Task: estimate the r²SCAN+SOC result for the Ga_In^{0} defect (site 3 of 4) in In4Ga2P3As3 (#8) (36-atom host supercell, chemical potentials taken from the elemental phases) (remark: doubtful: it includes the strain energy of another functional's geometry).
Answer: ΔE_f -0.20 eV

Measurements on BN (hexagonal (layered), P63/mmc) find a smallest direct gap of 6.42 eV (film, 300 K, photocurrent excitation spectroscopy).
Task: estimate the r2SCAN result for a sheet of BN (P-6m2) (3 layers).
Answer: theoretical smallest valence-to-conduction band gap at the same k-point 5.192 eV

Task: estimate the r2SCAN result for MoCoNi3Si7 (#160).
Answer: DOS within ~0.4 eV of E_F 0.402 states/eV per atom

Q: What does r²SCAN0 give for a neutral In-on-Sc antisite in ScZnInO4 (R3m) (under +3% of biaxial strain in the (0001) plane, 28-atom cell)?
A: The theoretical largest eigenvalue gap in the neighborhood of the Fermi level is 4.172 eV and the theoretical energy gap between occupied and unoccupied states is 4.172 eV.

Q: What does PBE give for a (010)-oriented surface of GeZrO4 (#65) (film thickness 10.0 Å)?
A: The EA is 6.32 eV.

Q: What does PBE+D3(BJ) give for a two-dimensional structure of TiSSe (#186) (4-layer)?
A: The cleavage energy is 0.52 J/m².

Task: estimate the PBEsol result for Sr2HfPbO6 (#123).
Answer: volume per atom 14.4 Å³/atom

Task: estimate the HSE06 result for the Hf_Ti defect in a sheet of CdTiCl6 (1/4 substitution).
Answer: EA 5.29 eV

Q: What does PBE give for a (001)-oriented surface of NbPS (#71) (film thickness 11.9 Å)?
A: The surface energy γ is 1.24 J/m².

Q: What does PBE give for Ga substituting for Ge (next to 2 S and 4 Se) in a sheet of GeSSe (1 in 16)?
A: The lattice parameter along the a axis is 3.511 Å, the b-axis lattice constant is 6.144 Å, the vertical distance between the top and bottom atoms is 3.145 Å, the average distance from the dopant site to its 6 nearest neighbors is 2.556 Å and the change in the in-plane area per atom is -0.386 %.

Measurements on Nb (Im-3m) find a volume of 18.56 Å³/atom (diffraction).
Task: estimate the CHGNet 0.3.0 (machine-learned potential) result for Nb (niobium).
Answer: volume per atom 18.5 Å³/atom

As measured, Al0.25Ga0.75N (alloy, amorphous) has an optical gap of 4.1 eV (film, from transmission cutoff near 300 nm, UV-visible transmission).
Q: What does PBE give for Ga3AlN4 (C2/m)?
A: The theoretical largest eigenvalue gap in the neighborhood of the Fermi level is 1.011 eV and the theoretical energy gap between occupied and unoccupied states is 1.011 eV.

Q: What does LDA give for ordered AlSb0.25As0.75 (#215)?
A: The volume per atom is 23.8 Å³/atom.

Q: What does LDA give for Ba2TeS (P4/mmm)?
A: The reciprocal of the direction-averaged inverse hole effective mass is 0.351 m_0 and the formation energy referenced to the Fm-3m phases of BaS and BaTe is 90.98 meV/atom.

Task: estimate the PBE result for the V_Se^{0} defect (next to 2 Bi and 1 Sb) in a sheet of BiSbSe3 (supercell size: 20 atoms).
Answer: vertical distance between the top and bottom atoms 6.931 Å, average outward movement of the atoms coordinating the defect site -0.070 Å and maximum atomic displacement in the host lattice 0.158 Å

Task: estimate the HSE06@PBE result for a (010)-oriented surface of alumotantite (aluminum tantalate) (film thickness 16.9 Å).
Answer: theoretical smallest valence-to-conduction band gap at the same k-point 5.245 eV